DFT results

Q: What does r2SCAN+rVV10 give for Pb2GeBr6 in #12?
A: The lattice constant a is 7.345 Å, the lattice constant b is 4.242 Å, the lattice constant c is 19.22 Å, the density is 5.403 g/cm³, the mean distance to the nearest neighbour is 2.968 Å and the mean distance from Ge to its 6 nearest neighbours is 2.863 Å.

Q: What does rMS-RPBEl give for Zr substituting for Ti in Ba3ScTi2O9 in P-3m1 (1 in 4)?
A: The density of states within about 0.4 eV of the Fermi level is 0.539 states/eV per atom, the spin polarisation near the Fermi level is -7.93 %, the net spin moment of the cell is 0.456 μB and the largest spin moment on one atom is 0.060 μB.

Task: estimate the r2SCAN result for the Cu_Co defect in SnCoF6 in #148 (1-in-4 replacement).
Answer: lattice constant a 5.155 Å, lattice constant c 13.85 Å, mean distance from the doped site to its 6 nearest neighbours 2.029 Å and change in volume per atom -0.377 %

Task: estimate the PBEsol result for the Cu_Pt defect (next to 4 Co and 8 Fe) in Pt3CoFe4 in #12 (1-in-12 replacement).
Answer: substitution energy 0.75 eV

Q: What does r2SCAN give for Ga2In2Ba in #139?
A: The formation energy is -0.51 eV/atom.

Task: estimate the r2SCAN+SOC result for beta-NaFeO2-type CdGeN2 (remark: doubtful: it includes the strain energy of another functional's geometry).
Answer: formation energy -0.10 eV/atom

Q: What does HISS give for Ta2Mo3CrC6 in P3m1?
A: The density of states within about 0.4 eV of the Fermi level is 0.315 states/eV per atom.

Experiment gives TiBaO3 (P4mm) a band gap of 3.3 eV (n-type).
Task: estimate the r2SCAN result for TiBaO3 in #11.
Answer: calculated widest gap near the Fermi level 4.213 eV and calculated gap between filled and empty levels 4.213 eV

Task: estimate the r2SCAN result for a (100)-oriented surface of Zn4YCa in #71 (8.8 Å slab).
Answer: density of states within about 0.2 eV of the Fermi level 0.799 states/eV per atom

Task: estimate the SOGGA result for a (010)-oriented surface of InGeTe3 in #11 (10.6 Å slab).
Answer: density of states within about 0.2 eV of the Fermi level 0.404 states/eV per atom

Task: estimate the rSCAN result for SrAg2Te2 in I4/mmm.
Answer: hole mass (harmonic mean over directions) 0.434 m_e

As measured, PtTe2 (P-3m1) has a = 4.025, c = 5.224 Å (trigonal 1T (CdI2 type), single crystal, X-ray diffraction).
Q: What does r2SCAN give for 1T-PtTe2?
A: The lattice constant a is 4.045 Å and the lattice constant c is 5.536 Å.

Task: estimate the HISS result for MnKCl3 in #11 (remark: not the ground state).
Answer: mean electron effective mass 0.47 m_e

Q: What does HSEsol give for the neutral v_As defect in zincblende AlAs (54-atom host supercell) (remark: doubtful)?
A: The net spin moment of the cell is 1 μB.

Q: What does SOGGA give for a (110)-oriented surface of SnNiPtSc in #216 (6.8 Å slab)?
A: The work function is 3.98 eV.

Task: estimate the r2SCAN result for a (110)-oriented surface of CdZn2S3 in #36 (11.7 Å slab).
Answer: surface energy 0.47 J/m2

Q: What does MS0 give for the Co_Pd defect in Ga2Pd2LaBa in #164 (1-in-8 replacement)?
A: The density of states within about 0.4 eV of the Fermi level is 0.756 states/eV per atom.

Q: What does HSE06 give for a (010)-oriented surface of Ni2V4P3 in #38 (15.7 Å slab)?
A: The work function is 4.13 eV.

Q: What does TASK give for a (001)-oriented surface of Al2Zn3Pd2 in #12 (12.6 Å slab)?
A: The calculated band gap is 0.00 eV.

Q: What does PBEsol+DMFT give for a (100)-oriented surface of RuWV in #129 (6.1 Å slab)?
A: The largest lasting moment of a d shell in the paramagnet is 0.334 μB, the largest instantaneous moment of a d shell is 1.900 μB and the mass enhancement of the quasiparticles is 1.174.

Task: estimate the HSEsol result for a (100)-oriented surface of Ni8Pt in #139 (3.7 Å slab) (remark: doubtful: the cells may be in different spin or electronic states, so their differences needn't come from the stated change).
Answer: density of states within about 0.2 eV of the Fermi level 0.212 states/eV per atom, spin polarisation near the Fermi level -7.71 % and largest spin moment on one atom 1.216 μB

Task: estimate the HSE06 result for a neutral Ni vacancy (13-fold site) in Ni5As2 in C2/c (28-atom cell).
Answer: density of states within about 0.4 eV of the Fermi level 0.389 states/eV per atom

Q: What does HSE06 give for a (001) film of Ta2TiGe6 (t_film ≈ 14 Å, surface ∥ parent {0001}_hex, Mo replacing the outermost Ta)?
A: The work function is 4.50 eV.

Task: estimate the PBEsol result for a (100)-oriented surface of WNbB in #63 (6.5 Å slab).
Answer: density of states within about 0.2 eV of the Fermi level 0.707 states/eV per atom

Q: What does r2SCAN give for a (111)-oriented surface of NpCs2Br6 in #225 (19.0 Å slab) (remark: doubtful)?
A: The work function is 5.30 eV.

Task: estimate the HSE06 result for a (001)-oriented surface of V2Nb2C3 in #12 (14.9 Å slab).
Answer: work function 3.63 eV

Task: estimate the MACE-MPA-0 (machine-learned potential) result for CoRhMnSi in #216.
Answer: lowest optical phonon at the zone centre (negative if imaginary) 191.6 cm⁻¹

Task: estimate the HSE06 result for the (111) surface of Pt3In8Ga in Pm-3m (3.7 Å film).
Answer: work function 4.07 eV

Task: estimate the PBEsol result for the Ni_Pt defect in Cu3Au-type Pt3Mn (1-in-24 replacement).
Answer: substitution energy 0.32 eV

Task: estimate the B3PW91 result for ordered In0.25Ga0.75Te0.75Se0.25 in #156.
Answer: calculated widest gap near the Fermi level 1.520 eV and calculated gap between filled and empty levels 1.520 eV

Task: estimate the r2SCAN+rVV10 result for a (110)-oriented surface of RuWTaTi in #99 (4.4 Å slab).
Answer: calculated band gap 0.00 eV

Task: estimate the MS2 result for WSi in #129 (remark: doubtful: it includes the strain energy of another functional's geometry).
Answer: formation energy -0.15 eV/atom